Simulation summary

We ran DFT (PBEsol) on YTlSSe (space group P$\bar{6}$m2) and found that its mean atomic volume is 26.3 A^3/atom. When Ba$_2$TcH$_7$ (space group Cm) is calculated with DFT (r2SCAN), the mean atomic volume is 14.3 A^3/atom. When Sr$_2$CuI$_6$ (space group C2/m) is calculated with rVV10, the mean atomic volume is 36.4 A^3/atom. When KSbS$_2$ (space group C2/c) is calculated with DFT (r2SCAN), the mean atomic volume is 29.8 A^3/atom. When La$_2$Ge$_2$Te (space group R$\bar{3}$m) is calculated with DFT-LDA, the mean atomic volume is 26.7 A^3/atom. We ran DFT (PBEsol) on B$_6$P$_2$AsSb$_3$ (space group P3m1) (-1.6% (10$\bar{1}$0) biaxial strain) and found that its mean atomic volume is 14.6 A^3/atom. We ran DFT (PBEsol) on Au$_3$Cu$_5$ (space group Cmmm) (at 12 GPa) and found that its mean atomic volume is 12.8 A^3/atom. When NaCuC$_2$ (space group P4/mmm) is calculated with vdW-DF3-opt2, the mean atomic volume is 16.9 A^3/atom. When CuAl3 (space group Pm-3m) is calculated with DFT (r2SCAN), the mean atomic volume is 14.7 A^3/atom. We ran rSCAN on Rh5Pt (space group P4/mmm) and found that its mean atomic volume is 14.0 A^3/atom. When fcc Ir (space group Fm-3m) (+0.8% uniaxial strain along [110]) is calculated with MEAM (force field), the mean atomic volume is 14.2 A^3/atom. In the lab, unstrained Ir (Fm-3m) shows a volume of 14.15 Å³/atom (diffraction). We ran DFT (r2SCAN) on V$_2$Cu$_3$ (space group I4/mmm) and found that its mean atomic volume is 12.1 A^3/atom. When YMo$_2$Al$_4$ (space group I4/mmm) is calculated with DFT (PBEsol), the mean atomic volume is 16.9 A^3/atom. We ran DFT (PBEsol) on InAl$_2$NAs$_2$ (space group Cm) (at 4 GPa) and found that its mean atomic volume is 18.4 A^3/atom. We ran hybrid DFT (HSE06) on BaSr2HfSn2O9 (space group P3m1) and found that its mean atomic volume is 13.8 A^3/atom. We ran vdW-DF-cx on Mg$_2$TiGeSe$_6$ (space group R3) and found that its mean atomic volume is 23.0 A^3/atom.